DFT results

Crystal  Space group  Case  Functional  Remark  Result  measured
LaLuAg2Cu2Zn6  Imm2  -1.6% biaxial strain in the (010) plane  SOGGA11  -  density of states within about 0.4 eV of the Fermi level 0.448 states/eV per atom  -
Au2AgLi3At6  P31m  -  DFT-r2SCAN  -  electron effective mass 0.10 m_e  -
CuIrWMo  F222  -  optB88-vdW  -  density of states within about 0.4 eV of the Fermi level 0.964 states/eV per atom  -
CN6O  Pnma  P = 4 GPa  MACE-MPA-0+D3(BJ) (machine-learned potential)  without LO-TO splitting  highest zone-center phonon 2215 cm-1  -
BiAsO4  I41/a  -  DFT-r2SCAN  -  lowest optical phonon at the zone centre (negative if imaginary) 77.29 cm⁻¹  -
Ga5N3Sb2  R3m  -  rMS-RPBEl  -  density of states within about 0.2 eV of the Fermi level 0.228 states/eV per atom  -
Ca2PtAuN  P4/mmm  -  DFT-r2SCAN  -  resistivity times mean free path, ρλ (along c) 7.721 10⁻¹⁶ Ω m²  -
Hg3SeTe2  Imm2  -  DFT-PBEsol  -  volume 32.5 Å³/atom  -
AlSBr  C2/m  -  HSE06+D3(BJ)  -  theoretical smallest direct gap 4.320 eV  -
Ba4SeTe3  Cmmm  -  DFT-PBEsol  without LO-TO splitting  highest zone-center phonon 122 cm-1  -
La2Y2TeSe3At4  Cm  -  r2SCAN+D3(BJ)  doubtful  electron effective mass 1.84 m_e  -
AgLiCl2  I-42d  -  DFT-r2SCAN  without LO-TO splitting  highest zone-center phonon 357 cm-1  -
Fe4TiZr  F-43m  -  AM05  doubtful  volume 13.0 Å³/atom  -
InPtLi2  F-43m  -  DFT-PBEsol  -  theoretical band gap 0.00 eV  -
GeSi3  C2/m  -  DFT-PBEsol  -  volume 20.6 Å³/atom  -
magnesium gallium selenide  I-42m  using the MgAl2Se4 cell parameters  GW (G0W0@HSE06)  -  theoretical smallest direct gap 2.790 eV  unstrained MgGa2Se4 (defect chalcopyrite-like, tetragonal, I-4): band gap 2.96 eV (powder, 300 K, UV-Vis-NIR diffuse reflectance)
SnPdY  P-62m  -  vdW-DF-cx  -  theoretical band gap 0.00 eV  -
Rb3KI4  Cmmm  -  HSE06+BSE  -  refractive index at 589 nm with excitons 1.912  -
AlGaScN3  I4mm  +3% (110) biaxial strain  DFT-HSE06  -  volume 10.1 Å³/atom  -
AlIn3As2Sb2  Pmm2  -  DFT-r2SCAN  without LO-TO splitting  highest zone-center phonon 324 cm-1  -
Li2Ti  P6/mmm  -  BEEF-vdW  -  density of states within about 0.2 eV of the Fermi level 0.937 states/eV per atom; mean Fermi velocity 3.122 10⁵ m/s; shear modulus (Hill average) 17.39 GPa; Young's modulus (Hill average) 45.10 GPa; elastic constant C11 59.51 GPa; elastic constant C12 27.16 GPa  -
Zn2La3Si  Cmmm  -  DFT-HSE06  -  volume 26.4 Å³/atom  -
YNiB2  Amm2  -  DFT-HSE06  -  theoretical band gap 0.00 eV  -
PbLi2GeS4  I-42m  -  DFT-r2SCAN  without LO-TO splitting  highest zone-center phonon 391 cm-1  -
Mg2TiSnO6  R3  -  DFT-HSE06  -  theoretical band gap 4.91 eV  -
MgAgAs-type PtTiGe  -  uniaxial [110] strain of +1.5%, laterally clamped  DFT-PBEsol  -  energy relative to the unstrained cell 3.174 meV/atom; uniaxial stress, positive in tension 3.884 GPa  -
Zn6S2TeSe3  P1  uniaxial strain ∥ [001]: -0.75%  DFT-PBEsol  -  energy relative to the unstrained cell 0.318 meV/atom; uniaxial stress, positive in tension -0.610 GPa  -
W3V2Ta  Amm2  -  DFT-r2SCAN  -  density of states within about 0.2 eV of the Fermi level 0.821 states/eV per atom; Drude plasma energy (mean over directions) 6.337 eV; resistivity times mean free path, ρλ (mean over directions) 7.162 10⁻¹⁶ Ω m²  -
B5N4P  I-4  -  DFT-HSE06  -  theoretical band gap 4.34 eV  -
GaHg2AuTe4  I-42m  -  DFT-r2SCAN  without LO-TO splitting  highest zone-center phonon 187 cm-1  -
Al2In4NSb5  Pm  -  DFT-HSE06  -  volume 29.1 Å³/atom  -
Al7NP3As3  R3m  -  HISS  -  electron effective mass 0.31 m_e  -